Formula; Space group; System; Theory; Result; lab value
Cs2PtI6; Fm-3m, no. 225; -2.4% biaxial strain in the (001) plane; HSE06@PBE; theoretical E_gap 1.06 eV; unstrained Cs2PtI6 (Fm-3m): optical gap = 1.3 eV (powder, UV-vis-NIR with integrating sphere)
1T-PtTe2; -; -; DFT-LDA; V/N 24.2 Å^3/atom; volume = 24.43 Å³/atom (diffraction)
V2Se8I; I422, no. 97; -1.5% uniaxial strain along [110]; DFT (PBE); V/N 27.0 Å^3/atom; -
NaNbSeS; P-6m2, no. 187; -2.25% uniaxial strain along [0001], other dimensions held; PBE+rVV10L; hole eff. mass (directional harmonic avg.) 0.640 m_0; -
Be3CdO4; Pm, no. 6; -; DFT (PBEsol); average Cd-site bond length (4 nearest neighbors) 2.179 Å; -
TiWO5; Amm2, no. 38; -; MACE-MPA-0 (machine-learned potential); V/N 13.6 Å^3/atom; -
Sr2ZrTiO6; P4/mbm, no. 127; -; SevenNet-0 (machine-learned potential); "maximum phonon frequency at Γ (simulation cell) 785.8 cm-1; energy relative to the ordered I4/m structure 0.697 meV/atom"; -
CsNC; Amm2; -; DFT (PBEsol); ΔH_f -0.22 eV per atom; CsNC (Pm-3m): formation enthalpy = -27 kcal/mol (298 K)